We ran DFT-r2SCAN on Ti3Te4 (space group C2/m, monoclinic) and found that its volume is 24.3 Å³/atom.
When Sn4PtS9Se (space group Cm, monoclinic) is calculated with rVV10, the volume is 23.2 Å³/atom.
When YNbN2O (space group Pmc21, orthorhombic) is calculated with r2SCAN+D3(BJ), the volume is 12.9 Å³/atom.
We ran PET-OMAD-S (machine-learned potential) on ordered Zr0.75Ti0.25Rh (space group P4/mmm, tetragonal) and found that its volume is 16.4 Å³/atom.
We ran MACE-MPA-0 (machine-learned potential) on Ca3Ni2Sn4 (space group C2/m, monoclinic) and found that its volume is 24.2 Å³/atom.
When ZrNiAuAl (space group P-3m1) is calculated with PET-MAD-S 1.6 (machine-learned potential), the volume is 16.5 Å³/atom.
We ran MACE-MPA-0 (machine-learned potential) on LaCuNiGe2 (space group P4/nmm, tetragonal) and found that its volume is 17.9 Å³/atom.
We ran DFT-r2SCAN on NbV2Mo (space group P4/mmm, tetragonal) and found that its volume is 15.0 Å³/atom.
When ScBiTe (space group P4/nmm) is calculated with PET-MAD-S 1.6 (machine-learned potential), the volume is 27.4 Å³/atom.
We ran SevenNet-0 (machine-learned potential) on CrCo3 (space group I4/mmm, tetragonal) and found that its volume is 10.7 Å³/atom.
We ran DFT-PBEsol on Pt2AuCu5 (space group I4/mmm) and found that its volume is 13.1 Å³/atom.
When BeCd2ZnS4 (space group R3m, rhombohedral) is calculated with DFT-HSE06, the volume is 21.1 Å³/atom.
We ran DFT-PBEsol on Zn2Ge2AsSb3 (space group C2, monoclinic) and found that its volume is 26.6 Å³/atom.
We ran DFT-r2SCAN on MnCuFe3Al3 (space group Imm2, orthorhombic) (remark: doubtful: it relaxed to a cell whose proportions differ from the given one's by over 8%) and found that its volume is 12.9 Å³/atom.
We ran BEEF-vdW on Y3AuZn2Ga3 (space group P-62m) and found that its volume is 20.6 Å³/atom.
When Cs3SO4F (space group P-43m, cubic) is calculated with SevenNet-l3i5 (machine-learned potential), the volume is 24.2 Å³/atom.
When NiNb2S6 (space group C2/m, monoclinic) is calculated with r2SCAN+rVV10, the volume is 19.0 Å³/atom.
When SrLaIn (space group P63/mmc, hexagonal) is calculated with DFT-r2SCAN, the volume is 34.7 Å³/atom.
We ran SG4 on Sr2ZnHgO4 (space group P2/m, monoclinic) and found that its volume is 19.5 Å³/atom.
When Sc3Ti3FeBiSb (space group P-6) is calculated with MS0 (remark: doubtful), the volume is 20.4 Å³/atom.
We ran MACE-MPA-0 (machine-learned potential) on MnNi4Si6 (space group I-42m, tetragonal) and found that its volume is 13.5 Å³/atom.
When HfZrPt2S8 (space group P2/m, monoclinic) is calculated with r2SCAN+D3(BJ), the volume is 20.5 Å³/atom.
When CoRhAs2 (space group Pmn21) is calculated with DFT-r2SCAN, the volume is 14.5 Å³/atom.
When AuPS2 (space group Pm, monoclinic) is calculated with PET-OMat-S+D3(BJ) (machine-learned potential), the volume is 21.3 Å³/atom.
We ran DFT-PBEsol on TiCuAgF8 (space group P3m1, trigonal) (remark: doubtful) and found that its volume is 12.8 Å³/atom.
We ran DFT-PBEsol on CaMgSi2P4 (space group I-4, tetragonal) and found that its volume is 20.5 Å³/atom.
We ran DFT-r2SCAN on CdHg2S3 (space group Cmc21, orthorhombic) and found that its volume is 25.9 Å³/atom.
We ran r2SCAN+rVV10 on Ta2CN (space group Cmc21, orthorhombic) and found that its volume is 11.0 Å³/atom.
We ran r2SCAN+rVV10 on MgMn2O8 (space group P-3m1, trigonal) and found that its volume is 13.0 Å³/atom.
When Pd3Ag2S (space group P4132, cubic) is calculated with DFT-r2SCAN, the volume is 16.1 Å³/atom.
When Heusler MnCo2Si (space group Fm-3m, cubic) is calculated with DFT-PBEsol, the volume is 10.7 Å³/atom. Experimentally, it has a volume of 11.09 Å³/atom (diffraction).
When FeCoPt5Ni3 (space group Cm, monoclinic) is calculated with EAM (force field), the volume is 12.7 Å³/atom.